Crystal	Symmetry	Functional	Result	observed
NiTe2	R-3m	r2SCAN meta-GGA	mean atomic volume 24.5 Å^3/atom	NiTe2 (P-3m1): volume = 22.94 Å³/atom (diffraction)
hexagonal BaMgO4Si	P63	r2SCAN meta-GGA	formation energy from the elements -3.16 eV/atom	-
orthorhombic KO4PbV	Ama2	r2SCAN meta-GGA	bulk modulus K 48 GPa	-
LiCoGe2O6	P1	r2SCAN+U	total magnetic moment per atom 0.00 μ_B/atom	-